{"formula": "Pb4 Se3 Te1(100) surface", "sg": "P21/m, #11", "case": "10.1 Å thin film", "xc": "r2SCAN meta-GGA", "remark": "doubtful: the cells may differ in a second way, such as a distortion that only some of them made, so their differences needn't come from the stated change", "valence band maximum below the vacuum level [eV]": 4.7}
{"formula": "I5 K1 Rb4(110) surface", "sg": "I4/mmm, #139", "case": "14.5 Å thin film", "xc": "r2SCAN meta-GGA", "specific surface energy [J m⁻²]": 0.1}
{"formula": "Ge1 S2 Se4 Sn2", "case": "freestanding sheet", "xc": "WC", "calculated electronic band gap [eV]": 0.6}
{"formula": "Ni1 Rh2 Ta1", "sg": "I4/mmm, #139", "case": "neutral V_Ni defect, vs. pure elements, 32 atoms/cell", "xc": "DFT (PBEsol)", "defect formation energy [eV]": 1.7}
{"formula": "barium fluosilicate(11-20) surface", "sg": "R-3m, #166", "case": "10.8 Å thin film", "xc": "HSE06 hybrid DFT", "valence band maximum below the vacuum level [eV]": 10.3}
{"formula": "As1 S6 Sb3", "sg": "P21/m, #11", "case": "Bi_S defect (site 3 of 6), 1 in every 24 substituted", "xc": "DFT-LDA", "calculated E_LUMO − E_HOMO [eV]": 0.000}
{"formula": "Sc4PdCu2Ga", "sg": "R-3m", "xc": "r2SCAN meta-GGA", "density of electronic states g(E) within roughly 0.4 eV on either side of the Fermi level [states/eV per atom]": 0.651}
{"formula": "hexagonal Ti3Sn", "case": "Ag_Sn defect, 8.33% Ag-doped", "xc": "DFT-LDA", "remark": "doubtful: the average over energy may be far from the value at the Fermi level itself, and can even change the other way", "density of electronic states g(E) within roughly 0.4 eV on either side of the Fermi level [states/eV per atom]": 1.169}
{"formula": "Hf1 In1 Pt1 Rh1", "sg": "I-4m2, #119", "xc": "DFT (PBEsol)", "θD from the mean sound velocity [K]": 277.9}
{"formula": "Mo5 Ta1 V4", "sg": "P4/mmm, #123", "xc": "DFT-LDA", "calculated electronic band gap [eV]": 0.0}
{"formula": "Al8 As1 P7", "sg": "Amm2, #38", "case": "neutral As_i defect, vs. pure elements, 32 atoms/cell", "xc": "HSE06 hybrid DFT", "remark": "doubtful: it includes the strain energy of another functional's geometry", "defect formation energy [eV]": 4.2}
{"formula": "Ge1 La2 Mg1 O6", "sg": "R-3, #148", "case": "neutral V_O defect, supercell size: 30 atoms", "xc": "r2SCAN meta-GGA", "calculated maximum bandgap in the neighbourhood of the Fermi energy [eV]": 2.480, "calculated E_LUMO − E_HOMO [eV]": 2.480}
{"formula": "Ni8 Ru1(101) surface", "sg": "I4/mmm, #139", "case": "12.7 Å thin film", "xc": "HSEsol", "remark": "doubtful: the cells may be in different spin or electronic states, so their differences needn't come from the stated change", "work function [eV]": 4.5}
{"formula": "Cu4 Ga1 Pd7", "sg": "P-3m1, #164", "case": "Rh_Pd defect (next to 6 Cu and 8 Pd), 1 in every 21 substituted", "xc": "r2SCAN meta-GGA", "substitution energy E_sub [eV]": 0.8}
{"formula": "Ca2AsH", "sg": "P4/nmm", "xc": "DFT (PBEsol)", "remark": "without LO-TO splitting", "highest optical phonon frequency at Γ [cm⁻¹]": 1073}
{"formula": "C1 Cs1 N1 Se1", "sg": "Pnma, #62", "xc": "r2SCAN meta-GGA", "cell parameter a [Å]": 8.229, "lattice constant b [Å]": 6.425, "c [Å]": 8.571, "density [g/cm3]": 3.487, "average nearest-neighbor distance ⟨dNN⟩ [Å]": 1.841, "minimum nearest-neighbour distance [Å]": 1.181, "measured": "a = 8.119, b = 6.339, c = 8.481 Å (single crystal, single-crystal X-ray diffraction, on the paper's own axes)"}
{"formula": "Ca2 Ru1 Zn6", "sg": "P-3m1, #164", "xc": "r2SCAN meta-GGA", "V/N [Å^3/atom]": 18}
{"formula": "Ge1 In1 Sb1 Te4", "sg": "R3m, #160", "case": "freestanding sheet, 2-layer", "xc": "SCAN", "remark": "doubtful", "valence band maximum below the vacuum level [eV]": 4.5}
{"formula": "Cr2 Hf2 N5 Ti1", "sg": "Imm2, #44", "xc": "DFT (PBEsol)", "density of electronic states g(E) within roughly 0.4 eV on either side of the Fermi level [states/eV per atom]": 0.366, "spin polarization around the Fermi energy [%]": -21.28, "maximum spin magnetic moment on a single atom [μ_B]": 2.065}
{"formula": "In1 Pd2 Yb2", "sg": "P4/mbm, #127", "case": "Mg_In defect, 1 in every 6 substituted", "xc": "DFT (PBEsol)", "substitution energy E_sub [eV]": 0.6}
{"formula": "red copper oxide", "sg": "Pn-3m, #224", "case": "Sb_Cu defect, 1 in every 16 substituted", "xc": "LDA+U", "remark": "doubtful: the moment doesn't fit the electron count, so bands are partly filled on this k-mesh", "calculated maximum bandgap in the neighbourhood of the Fermi energy [eV]": 0.203, "calculated E_LUMO − E_HOMO [eV]": 0.000, "measured": "undoped Cu2O (cuprite, Pn-3m): band gap = 2.17 eV (single crystal, 1.2 K, optical absorption)"}
{"formula": "Nb3 Ta1 W4", "sg": "Pmmm, #47", "case": "Mo_W defect (next to 8 Nb), 12.5% Mo-doped", "xc": "r2SCAN meta-GGA", "density of electronic states g(E) within roughly 0.4 eV on either side of the Fermi level [states/eV per atom]": 0.693}
{"formula": "Al1 Cu11(10-10) surface", "sg": "P-62m, #189", "case": "11.4 Å thin film", "xc": "HSE06 hybrid DFT", "calculated electronic band gap [eV]": 0.0}
{"formula": "Mo1 Te6 W2", "sg": "P-6m2, #187", "case": "Nb_Mo defect, 1 in every 4 substituted", "xc": "r2SCAN+rVV10", "remark": "doubtful", "c [Å]": 21.97}
{"formula": "Ti3CoIr2Rh3Al3", "sg": "Imm2", "xc": "HSE06 hybrid DFT", "V/N [Å^3/atom]": 14}
{"formula": "Co3 Fe2 Pd3(11-20) surface", "sg": "P3m1, #156", "case": "4.0 Å thin film", "xc": "r2SCAN meta-GGA", "specific surface energy [J m⁻²]": 2.0}
{"formula": "Na1 P2 S6 Y1", "sg": "P-1, #2", "xc": "HSE06 hybrid DFT", "calculated maximum bandgap in the neighbourhood of the Fermi energy [eV]": 3.595, "calculated E_LUMO − E_HOMO [eV]": 3.595}
{"formula": "Co5 Mo1 Ti6(010) surface", "sg": "Cmmm, #65", "case": "12.5 Å thin film", "xc": "SG4", "remark": "doubtful: it includes the strain energy of another functional's geometry", "specific surface energy [J m⁻²]": 2.3}
{"formula": "Ga3 La2 Sn1 Zn4", "sg": "C222, #21", "case": "Sr_La defect, 1 in every 6 substituted", "xc": "DFT (PBEsol)", "substitution energy E_sub [eV]": 0.7}
{"formula": "Li1 Lu1 S1 Te1(11-20) surface", "sg": "P3m1, #156", "case": "8.2 Å thin film", "xc": "r2SCAN meta-GGA", "electron affinity [eV]": 2.9}
{"formula": "S5 Se3 Sn3 Ti1", "sg": "P1, #1", "case": "neutral V_Sn defect (site 1 of 3), vs. pure elements, 24 atoms/cell", "xc": "rVV10", "defect formation energy [eV]": 2.5}
{"formula": "Au2 Ca7 Pd2", "sg": "Imm2, #44", "xc": "r2SCAN meta-GGA", "V/N [Å^3/atom]": 28}